Computed values

rhombohedral Rh5Sn (R32, No. 155) by DFT-PBEsol -> electrical resistivity at 300 K 58 μΩ-cm
tetragonal Zr4PdZn (P4/mmm, No. 123) by DFT-PBEsol -> electrical resistivity at 300 K 36 μΩ-cm
TiIr2In (I4/mmm) by DFT-PBEsol -> electrical resistivity at 300 K 11 μΩ-cm
trigonal Ni2Ga2Al (P-3m1, No. 164) by DFT-PBEsol -> electrical resistivity at 300 K 6 μΩ-cm
YPt3Ge (P4mm) by DFT-PBEsol -> electrical resistivity at 300 K 18 μΩ-cm
orthorhombic Nb3In (Cmmm, No. 65) by DFT (r2SCAN) -> electrical resistivity at 300 K 28 μΩ-cm
orthorhombic TaNb3CN (Imm2, No. 44) by DFT (r2SCAN) (remark: doubtful) -> electrical resistivity at 300 K 149 μΩ-cm
cubic ScZrW4 (F-43m, No. 216) by DFT (r2SCAN) -> electrical resistivity at 300 K 20 μΩ-cm
hexagonal Ta2Nb3C2N3 (P-6m2, No. 187), using the Ta2Mo3C2N3 cell parameters by DFT (r2SCAN) -> electrical resistivity at 300 K 29 μΩ-cm
rhombohedral Hf2PdN (R-3m, No. 166) by DFT (r2SCAN) -> electrical resistivity at 300 K 36 μΩ-cm
tetragonal PtIr2Cu (P4/mmm, No. 123) by DFT (r2SCAN) -> electrical resistivity at 300 K 9 μΩ-cm
MgSc3Cu2 (P4/mmm) by DFT-PBEsol -> electrical resistivity at 300 K 34 μΩ-cm
orthorhombic Ti2MoSn (Cmcm, No. 63) by DFT (r2SCAN) (remark: doubtful) -> electrical resistivity at 300 K 43 μΩ-cm
trigonal BaY (P-3m1, No. 164) by DFT (r2SCAN) (remark: doubtful) -> electrical resistivity at 300 K 128 μΩ-cm
tetragonal Ba4SbAs (P4/mmm, No. 123) by DFT (r2SCAN) -> electrical resistivity at 300 K 65 μΩ-cm
cubic ZrNbMoPd (F-43m, No. 216) by DFT (r2SCAN) -> electrical resistivity at 300 K 27 μΩ-cm
orthorhombic Zr2CO (Pmma, No. 51) by DFT-PBEsol -> electrical resistivity at 300 K 31 μΩ-cm
Zr2AlO (P63/mmc) by DFT-PBEsol -> electrical resistivity at 300 K 87 μΩ-cm
VWCuPt (Pmmm) by DFT-PBEsol -> electrical resistivity at 300 K 34 μΩ-cm
RuCu2Al3 (P4/mmm) by DFT (r2SCAN) -> electrical resistivity at 300 K 7 μΩ-cm
cubic Ca2AgCd (Fm-3m, No. 225), using the Ca2AgIn cell parameters by DFT-PBEsol -> electrical resistivity at 300 K 13 μΩ-cm
α-Ti (P63/mmc, No. 194), uniaxially strained by -0.8% along [1-100] by DFT (r2SCAN) -> electrical resistivity at 300 K 49 μΩ-cm [experimental value: unstrained Ti (P63/mmc): resistivity 39 μΩ cm (polycrystal, 273 K, handbook value)]
Ta5Cu (Cmmm) by DFT (r2SCAN) -> electrical resistivity at 300 K 45 μΩ-cm
tetragonal NbSiAs (P4/nmm, No. 129) by DFT (r2SCAN) (remark: doubtful) -> electrical resistivity at 300 K 42 μΩ-cm [experimental value: resistivity 410 μΩ cm (300 K)]